Q: What does r2SCAN meta-GGA give for YCoIn5 in P4/mmm?
A: The a is 4.550 Å, the lattice constant c is 7.454 Å, the crystal density is 7.770 g/cm^3 and the nearest-neighbor distance averaged over all atoms is 2.840 Å.
Experiment gives it a = 4.551, c = 7.433 Å.

Task: estimate the r2SCAN meta-GGA result for In3GaP3As in P3m1.
Answer: a 4.122 Å, lattice constant c 13.62 Å, crystal density 4.824 g/cm^3 and nearest-neighbor distance averaged over all atoms 2.498 Å

Q: What does r2SCAN meta-GGA give for V6MoFe in P4/mmm?
A: The a is 4.180 Å, the lattice constant c is 5.971 Å, the crystal density is 7.282 g/cm^3, the nearest-neighbor distance averaged over all atoms is 2.554 Å, the shortest center-to-vertex distance in the V coordination polyhedron is 2.539 Å and the largest V–ligand distance in the first coordination shell is 3.086 Å.

Q: What does r2SCAN meta-GGA give for ZrPd5Ga in P4/mmm?
A: The a is 4.019 Å, the lattice constant c is 6.977 Å, the crystal density is 10.21 g/cm^3, the nearest-neighbor distance averaged over all atoms is 2.602 Å, the shortest center-to-vertex distance in the Ga coordination polyhedron is 2.517 Å and the largest Ga–ligand distance in the first coordination shell is 2.517 Å.

Q: What does r2SCAN meta-GGA give for NbRu4Al3 in Cmmm (biaxial ε∥ = -1.6%, (100) plane)?
A: The a is 6.101 Å, the b is 11.87 Å, the lattice constant c is 3.011 Å, the crystal density is 8.808 g/cm^3, the nearest-neighbor distance averaged over all atoms is 2.596 Å and the shortest center-to-vertex distance in the Nb coordination polyhedron is 2.641 Å.

Task: estimate the rev-vdW-DF2 result for VSn3Se8 in P-3m1.
Answer: a 3.788 Å, lattice constant c 23.83 Å, crystal density 5.826 g/cm^3, nearest-neighbor distance averaged over all atoms 2.687 Å, shortest center-to-vertex distance in the Sn coordination polyhedron 2.725 Å and largest Sn–ligand distance in the first coordination shell 2.727 Å

Q: What does r2SCAN meta-GGA give for Cd2Sn2PSb3 in C2 (biaxial ε∥ = -1.2%, (001) plane)?
A: The a is 13.88 Å, the b is 6.358 Å, the lattice constant c is 6.440 Å, the crystal density is 5.583 g/cm^3, the nearest-neighbor distance averaged over all atoms is 2.652 Å and the shortest center-to-vertex distance in the Sn coordination polyhedron is 2.551 Å.

Q: What does r2SCAN meta-GGA give for MoP2 (molybdenum diphosphide) in Cmc2_1 (pressurized to 6 GPa)?
A: The a is 3.126 Å, the b is 11.11 Å, the lattice constant c is 4.945 Å, the crystal density is 6.110 g/cm^3, the nearest-neighbor distance averaged over all atoms is 2.249 Å and the shortest center-to-vertex distance in the Mo coordination polyhedron is 2.462 Å.
When MoP2 (Cmc21) is measured, a = 3.145, b = 11.184, c = 4.984 Å (X-ray powder diffraction, on the paper's own axes).

Task: estimate the r2SCAN meta-GGA result for Y8C2BiPb3 in Amm2 (+1.6% biaxial strain in the (001) plane).
Answer: a 6.932 Å, b 6.932 Å, lattice constant c 15.90 Å, crystal density 6.807 g/cm^3, nearest-neighbor distance averaged over all atoms 2.675 Å and shortest center-to-vertex distance in the Bi coordination polyhedron 3.211 Å

Task: estimate the r2SCAN meta-GGA result for InAl7As7P in Cm.
Answer: a 13.38 Å, b 4.029 Å, lattice constant c 13.96 Å, crystal density 3.849 g/cm^3, nearest-neighbor distance averaged over all atoms 2.445 Å and conventional-cell β 100.0 °

Task: estimate the PBE+U result for EuAg2Cu9 in P6_3/mmc.
Answer: a 5.075 Å and lattice constant c 16.07 Å

Q: What does r2SCAN+D3(BJ) give for C5H5ClIAs in P21/m (at 3 GPa)?
A: The a is 7.141 Å, the b is 5.976 Å, the lattice constant c is 8.188 Å, the crystal density is 2.893 g/cm^3, the nearest-neighbor distance averaged over all atoms is 1.300 Å and the shortest center-to-vertex distance in the I coordination polyhedron is 1.650 Å.

Q: What does r2SCAN+D3(BJ) give for LiH4PCO3 in P2_1/c ([010] axis strained uniaxially by -2.4%)?
A: The a is 9.226 Å, the b is 4.452 Å, the lattice constant c is 9.359 Å, the crystal density is 1.774 g/cm^3, the nearest-neighbor distance averaged over all atoms is 1.280 Å and the shortest center-to-vertex distance in the H coordination polyhedron is 1.004 Å.
Experimentally, LiH4PCO3 (P21/c) has a = 9.267, b = 4.604, c = 9.384 Å (single crystal, 85 K, single-crystal X-ray diffraction, on the paper's own axes).

Task: estimate the r2SCAN meta-GGA result for LaRu2Si in Cmcm (pressurized to 16 GPa).
Answer: a 4.184 Å, b 15.75 Å, lattice constant c 4.206 Å, crystal density 8.845 g/cm^3, nearest-neighbor distance averaged over all atoms 2.500 Å and shortest center-to-vertex distance in the Si coordination polyhedron 2.353 Å

Task: estimate the HSE06+D3 result for As2S2Se in R-3m (+1.5% biaxial strain in the (0001) plane).
Answer: a 3.690 Å, lattice constant c 27.39 Å, crystal density 4.519 g/cm^3, nearest-neighbor distance averaged over all atoms 2.549 Å, shortest center-to-vertex distance in the As coordination polyhedron 2.493 Å and largest As–ligand distance in the first coordination shell 2.770 Å

Task: estimate the r2SCAN meta-GGA result for Cu2TiN2 in P-3m1.
Answer: a 3.014 Å, lattice constant c 6.427 Å, crystal density 6.666 g/cm^3 and nearest-neighbor distance averaged over all atoms 2.077 Å

Q: What does HSE06+D3 give for γ-indium monoselenide (biaxial ε∥ = +1.2%, (10-10) plane)?
A: The a is 4.026 Å, the lattice constant c is 26.00 Å, the crystal density is 5.246 g/cm^3, the nearest-neighbor distance averaged over all atoms is 2.640 Å, the shortest center-to-vertex distance in the Se coordination polyhedron is 2.639 Å and the largest Se–ligand distance in the first coordination shell is 2.647 Å.
Experimentally, unstrained InSe (rhombohedral, R3m) has a density of 5.53 g/cm³. Experimentally, unstrained InSe (γ, R3m) has a = 4.001 Å (single crystal).

Task: estimate the r2SCAN+D3(BJ) result for Bi4Ge3O12 (BGO) in I4/mmm ([110] axis strained uniaxially by +1.5%).
Answer: a 3.730 Å, lattice constant c 32.47 Å, crystal density 9.159 g/cm^3, nearest-neighbor distance averaged over all atoms 2.000 Å, shortest center-to-vertex distance in the O coordination polyhedron 1.743 Å and largest O–ligand distance in the first coordination shell 2.274 Å
When unstrained Bi4Ge3O12 (I-43d) is measured, the density is 7.13 g/cm³ (298 K).

Task: estimate the r2SCAN meta-GGA result for NbVReMoB4 in Amm2.
Answer: a 12.26 Å, b 3.152 Å, lattice constant c 8.403 Å, crystal density 9.599 g/cm^3, nearest-neighbor distance averaged over all atoms 2.053 Å and shortest center-to-vertex distance in the Re coordination polyhedron 2.274 Å

Q: What does HSE06+D3 give for C18H10Cl2 in P-1?
A: The a is 3.895 Å, the b is 8.582 Å, the lattice constant c is 19.56 Å, the crystal density is 1.534 g/cm^3, the nearest-neighbor distance averaged over all atoms is 1.207 Å and the shortest center-to-vertex distance in the Cl coordination polyhedron is 1.717 Å.
As measured, it has a = 3.861, b = 8.664, c = 19.686 Å (single crystal, 293 K, single-crystal X-ray diffraction, on the paper's own axes).

Q: What does r2SCAN meta-GGA give for PdNi2Si2 in I4/mmm (pressurized to 6 GPa)?
A: The a is 3.541 Å, the lattice constant c is 10.01 Å, the crystal density is 7.412 g/cm^3, the nearest-neighbor distance averaged over all atoms is 2.344 Å, the shortest center-to-vertex distance in the Si coordination polyhedron is 2.244 Å and the largest Si–ligand distance in the first coordination shell is 2.245 Å.

Q: What does GGA-PBEsol give for ZnSiO3 (zinc metasilicate) in R32 (biaxial ε∥ = -1.5%, (0001) plane)?
A: The a is 4.843 Å, the lattice constant c is 12.88 Å, the crystal density is 5.386 g/cm^3, the nearest-neighbor distance averaged over all atoms is 1.827 Å, the shortest center-to-vertex distance in the O coordination polyhedron is 1.778 Å and the largest O–ligand distance in the first coordination shell is 1.929 Å.
Experiment gives unstrained ZnSiO3 (ilmenite, R-3) a density of 5.253 g/cm³ (X-ray density, powder X-ray diffraction).

Q: What does HSE06 hybrid DFT give for MgCd2SSe2 in Imm2?
A: The a is 4.237 Å, the b is 4.250 Å, the lattice constant c is 17.87 Å, the crystal density is 4.532 g/cm^3 and the nearest-neighbor distance averaged over all atoms is 2.565 Å.

Q: What does r2SCAN meta-GGA give for TaTiRu2 in Pmma (biaxial ε∥ = +1%, (010) plane)?
A: The a is 4.463 Å, the b is 4.374 Å, the lattice constant c is 6.383 Å, the crystal density is 11.49 g/cm^3, the nearest-neighbor distance averaged over all atoms is 2.578 Å and the shortest center-to-vertex distance in the Ta coordination polyhedron is 2.588 Å.